Computed values

With MS2, we obtain for Bi1 Cs1 Rb2 (#225) a theoretical band gap of 0.6 eV. With PET-OMAD-S (machine-learned potential), we obtain for Ca1 In2 O4 (#63) a bulk modulus of 142 GPa. With HSE06 hybrid DFT, we obtain for Au2 Ba1 Se1 Si1 Te3 (#1) (ε_[100] = -0.8%, uniaxial) a longest center-to-vertex distance in the Te coordination polyhedron of 2.606 Å and a mean transverse strain ε_trans of 0.238 %. With PET-OMAD-S+D3(BJ) (machine-learned potential), we obtain for Cd1 Hg2 Mg1 Se4 (#121) (ε_[100] = -1.6%, uniaxial) a lowest Γ-point phonon frequency excluding acoustic modes (imaginary reported as negative) of 13.04 cm^-1. With DFT (PBEsol), we obtain for Ga3B2P5 (R3m) an electron band mass of 0.42 mₑ. With DFT-LDA, we obtain for Pt3 W1 (#123) an average DOS within approximately ±0.2 eV of the Fermi level of 0.721 states/eV per atom and an average Fermi velocity of 5.431 10⁵ m/s. With PET-OMat-S (machine-learned potential), we obtain for ordered Hf₀.₅Zr₁.₅Cu (#99) a VRH shear modulus G of 44.59 GPa, a Hill-averaged Young's modulus of 117.1 GPa, an elastic constant C11 of 163.4 GPa, an elastic constant C12 of 63.66 GPa, an elastic constant C13 of 84.63 GPa and an elastic constant C33 of 146.0 GPa. With r²SCAN+D3(BJ), we obtain for ordered GeS₀.₅Te₁.₅ (#8) (biaxial ε∥ = +1.6%, (001) plane) (remark: doubtful: a label or description may not fit the structure that was computed) an a-axis lattice constant of 11.70 Å, a lattice parameter c of 6.674 Å, a density ρ of 4.466 g cm⁻³, an avg. NN distance rNN of 2.429 Å, a shortest Ge–X distance (X in the first shell) of 2.262 Å and a longest center-to-vertex distance in the Ge coordination polyhedron of 2.262 Å. Calculations on Co2 Cu2 In2 Ti1 Zr1 (#115) (biaxial ε∥ = -0.8%, (110) plane) with r2SCAN meta-GGA yield a lowest Γ-point phonon frequency excluding acoustic modes (imaginary reported as negative) of 61.99 cm^-1. With DFT (PBEsol), we obtain for Be1 Ca1 Si1 (#216) (remark: doubtful) a mean clamped-ion dielectric constant of 13.91 and a zero-frequency electronic refractive index (directional average) of 3.729. With HSE06 hybrid DFT, we obtain for Hf1 O4 Sn1 (#13) a theoretical direct band gap of 5.221 eV. Calculations on Ag1 H6 Rb2 Rh1 (#164) (biaxial ε∥ = -3%, (0001) plane) with DFT (PBEsol) yield a volume per atom of 15 A^3/atom. Calculations on Al1 Ba1 Ga2 Zn1 (#119) with r2SCAN meta-GGA yield an average DOS within approximately ±0.2 eV of the Fermi level of 0.325 states/eV per atom. Calculations on Ge5 S2 Se2 Te1 (#160) with r2SCAN meta-GGA yield an electron band mass of 0.26 mₑ. Calculations on Cu1 Ni1 Rh1 (#99) with vdW-DF-cx yield a net spin moment of 0.4 μB/atom. Calculations on Be1 Cd3 S3 Te1 (#160) with GW (G₀W₀@r²SCAN) yield a theoretical band gap of 2.3 eV. Calculations on Cd4 Mg1 Se1 Te4 (#160) with DFT (PBEsol) yield a harmonic mean of the directional hole effective masses of 0.192 mₑ. With r2SCAN meta-GGA, we obtain for Ge2 O5 Zn1 (#15) a volume per atom of 11 A^3/atom. Calculations on Nb1 Zn3 Zr2 (#123) with DFT (PBEsol) yield a volume per atom of 17 A^3/atom. Calculations on YCrF6 (Fm-3m) with HSE06 hybrid DFT yield a net spin moment of 0.4 μB/atom. With DFT (PBEsol), we obtain for Mg1 Pb3 S6 Sn2 (#156) a VRH shear modulus G of 32.50 GPa, a Hill-averaged Young's modulus of 83.15 GPa, an elastic constant C11 of 99.43 GPa, an elastic constant C12 of 38.44 GPa, an elastic constant C13 of 48.56 GPa and an elastic constant C33 of 95.17 GPa. Calculations on ordered Sr₀.₅Ca₀.₅S (#166) with PBEsol+D3 yield an electron band mass of 0.37 mₑ. With DFT (PBEsol), we obtain for Al3 Ga1 In2 P6 (#21) an electron band mass of 0.37 mₑ. Calculations on B6 P5 Sb1 (#157) with PET-OMat-S+D3(BJ) (machine-learned potential) yield a bulk modulus of 153 GPa. With PET-OMat-S (machine-learned potential), we obtain for Ca2HfZrN4 (P2/m) a volume per atom of 13 A^3/atom. With DFT (PBEsol), we obtain for Ba3SiSeS3O (R3m) a mean clamped-ion dielectric constant of 4.872, a zero-frequency electronic refractive index (directional average) of 2.207 and a birefringence Δn (ne − no) of -0.181. Calculations on NaGeCl3 (R3c) with DFT (PBEsol) yield a mean clamped-ion dielectric constant of 3.421, a zero-frequency electronic refractive index (directional average) of 1.850 and a birefringence Δn (ne − no) of -0.004. Calculations on Ge1 Pt3 Ru3 Si2 (#189) with r2SCAN meta-GGA yield a formation enthalpy of -0.3 eV/atom. With r2SCAN meta-GGA, we obtain for Al7 As4 Ga1 N4 (#160) a formation enthalpy of -0.6 eV/atom. Calculations on epsilon-FeSi-type NiSi with vdW-DF2 (remark: without LO-TO splitting) yield a highest optical phonon frequency at Γ of 312 cm^-1. In the lab, NiSi (Pnma) shows a highest zone-centre phonon of 398 cm⁻¹ (film, Raman scattering at room temperature). Calculations on Ge2 Sc1 (#63) (biaxial ε∥ = -1%, (001) plane) with PET-OMat-S (machine-learned potential) yield an energy relative to the unstrained structure of 1.794 meV atom⁻¹ and a mean in-plane normal stress in the tension-positive convention of -1.495 GPa. With HSE06 hybrid DFT, we obtain for Lu1 P2 Ti2 Zr1 (#107) (biaxial ε∥ = -1.5%, (001) plane) a theoretical band gap of 0.0 eV.